Simulation summary

| Compound | Symmetry | System | Method | Result | experiment |
|---|---|---|---|---|---|
| MgBr2 (magnesium bromide) | No. 164 | - | GGA-PBE | unit cell dimension a 3.883 Å; c 7.268 Å | a = 3.81, c = 6.26 Å (CdI2 type) |
| LiSrAl3N4 (strontium lithium nitridoaluminate) | No. 2 | - | PBE0 | unit cell dimension a 5.827 Å; b-axis lattice constant 7.460 Å; c 9.900 Å; α 83.62 deg; lattice angle β 76.82 deg; unit-cell parameter γ 79.59 deg | - |
| double perovskite barium magnesium tungstate | No. 225 | at the r²SCAN equilibrium geometry | G₀W₀@PBE | calculated direct band gap 4.67 eV | - |
| kotoite-type nickel orthoborate | - | r2SCAN+U relaxed structure | r2SCAN+U with independent particles and G0W0's gap | electronic dielectric constant 3.48 | - |
| SnZnLi2Se4 | No. 7 | - | GGA-PBE | unit cell dimension a 6.796 Å; b-axis lattice constant 7.139 Å; c 10.830 Å; lattice angle β 128.82 deg | a = 6.685, b = 7.03 Å (single crystal, 296 K, single-crystal X-ray diffraction, on the paper's own axes) |
| alpha-Ti | P63/mmc | - | r²SCAN | atomic volume 17.3 Å^3/atom | volume = 17.66 Å³/atom (diffraction) |
| rhombohedral silver tantalate | No. 161 | - | r2SCAN+D3 | atomic volume 12.0 Å^3/atom | volume = 12.10 Å³/atom (diffraction) |
| chalcopyrite-type zinc silicon phosphide | - | - | r2SCAN0 | compression modulus 98 GPa | bulk modulus = 97.5 GPa (powder) |